According to mBJ, gallium-site zinc (site 1 of 2) in Ga2In3Sb5 (No. 8) (on 1 of 6 sublattice sites) has a calculated widest DOS gap near the Fermi level EF of 0.438 eV and a calculated energy separation between the highest filled and lowest empty states of 0.000 eV.
At the vdW-DF2 level, a neutral barium vacancy defect in NbTiBa2O6 (No. 123) (supercell size: 30 atoms, reference: pure elements) (remark: doubtful: it includes the strain energy of another functional's geometry) shows a ΔEf of 3.98 eV.
At the DFT (PBE) level, a neutral Se vacancy (site 1 of 3) in a sheet of PtSeTe (36-atom cell) (remark: doubtful) shows a work function φ of 5.04 eV.
At the DFT (PBE) level, a neutral selenium vacancy defect (next to 3 Bi and 3 In) in a sheet of InBiSe3 (35 atoms per supercell) (remark: doubtful) shows an electron affinity of 4.39 eV.
At the MACE-MPA-0+D3(BJ) (machine-learned potential) level, Sn2SiGeO8 (No. 1) shows a Hill shear modulus of 23.30 GPa, an E_VRH of 53.64 GPa, a highest Γ-point phonon frequency of the simulation cell of 969.9 cm-1, a Hill-averaged Poisson ratio of 0.151, a longitudinal acoustic velocity (polycrystalline average) of 3.623 km/s and a polycrystalline transverse sound velocity of 2.322 km/s.
According to HSE06@PBE, a (001) slab of BiPO4 (bismuth orthophosphate) (No. 63) (d_slab = 10.8 Å) has a calculated smallest valence-to-conduction band gap at the same k-point of 5.434 eV.
At the SevenNet-0 (machine-learned potential) level, InAlSc3N5 (No. 8) shows a highest Γ-point phonon frequency of the simulation cell of 590.4 cm-1 and an energy of mixing ΔE_mix (reference states: Sc3In2N5 and Sc3Al2N5, both in space group C2/m) of 15.62 meV per atom.
According to DFT (PBE), indium-site iron in InScN2 (No. 166) (on 1 of 8 sublattice sites) has a unit-cell edge length a of 3.254 angstrom, a lattice parameter c of 31.62 angstrom, an average of the 6 shortest interatomic distances from the doping site of 2.271 angstrom and a change in average atomic volume of -1.346 %.
At the optB86b-vdW level, a two-dimensional crystal of romarchite (tin(II) oxide) (layer count 3) shows an IP of 4.47 eV. Experiment gives SnO (P4/nmm) an ionisation energy of 4.65 eV (film, p-type, measured in air, photoelectron spectroscopy in air).
At the DFT (PBEsol) level, sulvanite-type Cu3TaS4 (P-43m) shows a calculated energy band gap of 1.88 eV. Measurements on it find a band gap of 2.75 eV (powder, optical measurement).
According to SCAN, PbSi5Ge6 (No. 156) has a density of states within about 0.4 eV of the Fermi energy of 0.093 states/eV per atom.
At the BLYP+D3 level, neutral bismuth on the selenium site (next to 3 Bi and 3 Sb) in BiSb3Se3Te3 (No. 8) (30 atoms per supercell) (remark: doubtful) shows a total spin magnetic moment of the cell of 0.465 μ_B and a maximum atom-resolved spin moment of 0.089 μ_B.
At the DFT (PBE) level, fcc titanium(110) (d_slab = 14.3 Å) shows a work function φ of 3.32 eV. In experiments on Ti (P63/mmc), the work function is 4.1 eV (approximate value, photoelectric threshold).
According to DFT (PBE), germanium-I(111) (d_slab = 13.3 Å, hydrogen termination) has an electron affinity of 4.19 eV.
At the DFT (PBE) level, a (10-10)-oriented film of MoC (molybdenum monocarbide) (roughly 10 Å in thickness, outermost C sites occupied by As) shows a mean nearest-neighbour distance of 2.189 angstrom, a vertical height h between the lowest and highest atoms of 10.71 angstrom and a substituent–host nearest-neighbor distance in the film of 2.663 angstrom.
According to DFT (PBE), Sn6CuAu5(10-10) (No. 164) (d_slab = 11.4 Å) has a density of states within about 0.2 eV of the Fermi energy of 0.512 states/eV per atom.
At the DFT (PBEsol) level, a two-dimensional crystal of HfSeTe shows a work function φ of 4.81 eV.
According to DFT (PBEsol), neutral fluorine at an interstitial site in GeSi3 (No. 160) (28-atom host supercell, Ge-rich regime) has a ΔEf of -1.59 eV.
According to DFT (PBE), a neutral Al vacancy (6-fold site) in InGaAl2O6 (Cm) (30-atom cell) has an avg. 1NN radial relaxation around the defect (+ outward, − inward) of 0.322 angstrom and a displacement d_max of the most displaced host atom of 0.468 angstrom.
According to DFT-LDA, a two-dimensional crystal of YLaGeI2 (No. 160) (thickness 1 layer) (remark: doubtful) has an electron affinity of 4.67 eV.
At the DFT (PBE) level, Sn2Cu5Ag (No. 38) (remark: doubtful: it includes the strain energy of another functional's geometry) shows an enthalpy of formation of 0.05 eV atom⁻¹.
At the WC level, oxygen-site nitrogen (next to 2 Ge and 1 Sn) in SnZrGeSiO8 (No. 6) (x_N = 12.5%) shows a total spin magnetic moment of the cell of 1 μ_B and a maximum atom-resolved spin moment of 0.578 μ_B.
According to DFT-LDA, the (010) surface of TiSnO4 (Cmmm) (10.1 Å film) has an IP of 7.47 eV.
According to DFT (PBE), Cu2NiCo3(100) (No. 12) (d_slab = 4.1 Å) has a mean nearest-neighbour distance of 2.405 angstrom, a slab thickness between the outermost nuclei of 2.361 angstrom and a smallest interatomic separation of 2.347 angstrom.
At the DFT (PBEsol) level, Cd3Zn3S4Se2 (P3m1) shows a unit-cell edge length a of 4.003 angstrom and a lattice parameter c of 19.89 angstrom.
According to DFT (PBE), a two-dimensional crystal of CrSiTeS2 (remark: not the ground state; doubtful: the cell and its end members may not have kept one structure) has a mixing enthalpy ΔH_mix with respect to CrSiTe3 and CrSiS3 in the same 2D structure of 21.76 meV per atom.
According to DFT (PBE), silver-site nickel in AgLiCl2 (No. 141) (on 1 of 8 sublattice sites) has a total spin magnetic moment of the cell of 1 μ_B and a maximum atom-resolved spin moment of 0.835 μ_B.
At the DFT (PBEsol) level, InLiAsCl(11-20) (No. 160) (d_slab = 6.3 Å) shows a surface energy per unit area of 0.46 J/m².
At the PBE+D3(BJ) level, a (11-20) slab of MgGeN2 (magnesium germanium nitride) (No. 156) (d_slab = 8.1 Å) shows an IP of 4.75 eV.
According to DFT (PBE), a (10-10) slab of Nb2C (niobium hemicarbide) (No. 164) (d_slab = 21.7 Å) has a density of states within about 0.2 eV of the Fermi energy of 0.590 states/eV per atom.
According to DFT-LDA, bcc indium metal(110) (d_slab = 15.8 Å) (remark: doubtful: it includes the strain energy of another functional's geometry) has a surface energy per unit area of 0.50 J/m². Measurements on In (I4/mmm) find a mean surface energy of 0.6 J/m².
According to r2SCAN meta-GGA, SnZrS4 (No. 119) has a unit-cell edge length a of 5.009 angstrom, a lattice parameter c of 12.39 angstrom, a density of 3.612 g/cm³, a mean nearest-neighbour distance of 2.531 angstrom and an average distance between Zr and its 6 nearest neighbours of 2.561 angstrom.